Task: estimate the PET-MAD-S 1.6 (machine-learned potential) result for Bi2O2Se in I4/mmm (+3% biaxial strain parallel to (110)).
Answer: mean atomic volume 19.4 Å^3/atom
Experimentally, unstrained Bi2O2Se (I4/mmm) has a volume of 18.49 Å³/atom (diffraction).

Task: estimate the HSE06 result for wolframite-type ScTaO4 in P2/c (+0.75% biaxial strain parallel to (010)).
Answer: length of lattice vector a 4.837 Å, b 5.645 Å, length of lattice vector c 5.147 Å, crystallographic density Dx 6.853 g cm⁻³, mean nearest-neighbour (NN) spacing 1.956 Å and shortest Sc–X distance (X in the first shell) 2.090 Å

Q: What does MACE-MPA-0 (machine-learned potential) give for Ti2ZrZn in P4mm?
A: The lowest optical-branch frequency at the BZ center (negative for an imaginary mode) is 114.1 cm-1.

Q: What does PBEsol give for TaSiGe in P3212?
A: The calculated band gap Eg is 0.00 eV.
Measurements on TaSiGe (phase not stated) find a band gap of 0 eV (metallic, no gap).

Task: estimate the HSE06 result for Ca2RhAgN in P4/mmm.
Answer: mean atomic volume 19.4 Å^3/atom

Q: What does BLYP give for Ti3Co2Ga3 in P-62m?
A: The mean atomic volume is 15.2 Å^3/atom.

Q: What does HSEsol+SOC give for CdPbGeO4 in Pmc21 (remark: doubtful)?
A: The calculated band gap Eg is 0.40 eV.

Task: estimate the HSE06 result for CaHOAt in C2/m.
Answer: average bond length from Ca to its 3 closest atoms 2.334 Å